1. τ-MnAl (P4/mmm, #123), -2.4% (110) biaxial strain: SCAN DOS near E$_F$ (about ±0.2 eV) 0.488 states/eV per atom, avg. Fermi velocity v$_F$ 5.254 10⁵ m/s, spin polarization around the Fermi energy -46.03 %, largest local magnetic moment (spin contribution) 2.657 μB, E(ε) − E(0) 8.678 meV atom⁻¹, ⟨σ$_∥$⟩ (tension positive) -5.121 GPa; vs observed: unstrained MnAl (τ, P4/mmm): ordered moment 1.94 μB (for Mn)
2. HfZr3SSe7 (P3m1): r2SCAN+D3(BJ) (remark: without LO-TO splitting) maximum zone-center phonon frequency (no LO-TO splitting) 317 cm⁻¹
3. NiAs-type MgTe, +3% (11$\bar{2}$0) biaxial strain: DFT-PBEsol ε(0) 22.7; vs observed: unstrained MgTe (β, wurtzite, P63mc): static permittivity 6.1
4. HfTaCu (I4mm, #107): hybrid DFT (HSE06) computed band gap E$_g$ 0.00 eV
5. Ag$_3$Cu (P6$_3$/mmc, #194): HSEsol+SOC average volume per atom 15.7 Å3/atom
6. SrMgZnAl$_2$ (Imm2, #44): DFT (LDA) DOS near E$_F$ (about ±0.2 eV) 0.392 states/eV per atom
7. hcp Ni (P6$_3$/mmc, #194): DFT (LDA) average volume per atom 10.1 Å3/atom; vs observed: Ni (Fm-3m): volume 10.94 Å³/atom (diffraction)
8. CsMg$_4$P$_3$ (P4/mmm, #123): DFT (LDA) electron effective mass 0.32 m_e
9. TaPt$_3$ (Pm$\bar{3}$m, #221): DFT-PBEsol (remark: without LO-TO splitting) maximum zone-center phonon frequency (no LO-TO splitting) 162 cm⁻¹
10. In$_2$PSb (R3m, #160): MACE-MPA-0 (machine-learned potential) average volume per atom 31.2 Å3/atom
11. BaSiP$_2$O$_8$ (C2/m, #12), uniaxially strained by -3% along [010]: DFT (r2SCAN) maximum first-shell bond length around barium 2.933 Å, average strain perpendicular to the loading direction 1.231 %
12. Ag$_2$CdZrSe$_2$Te$_2$ (Fmm2, #42): optB88-vdW computed band gap E$_g$ 0.55 eV
13. Hf$_4$P (Pm$\bar{3}$m, #221): hybrid DFT (HSE06) (remark: without LO-TO splitting) maximum zone-center phonon frequency (no LO-TO splitting) 504 cm⁻¹
14. Nb$_2$O$_2$IBr$_3$ (P1, #1): DFT-PBEsol (remark: doubtful: it includes the strain energy of another functional's geometry) E$_{form}$ -1.65 eV/atom
15. Ba2V2Se2OF2 (I4/mmm), +0.75% uniaxial strain along [100]: DFT (r2SCAN) (remark: not the ground state) unit-cell edge length c 18.93 Å, ρ$_{calc}$ 5.585 g/cm3, mean nearest-neighbor separation 2.496 Å, minimum distance from F to its nearest neighbors 2.635 Å, maximum first-shell bond length around fluorine 3.040 Å, average strain perpendicular to the loading direction -0.252 %
16. W$_2$MnRu (Fm$\bar{3}$m, #225): revTPSS (remark: doubtful) avg. Fermi velocity v$_F$ 2.949 10⁵ m/s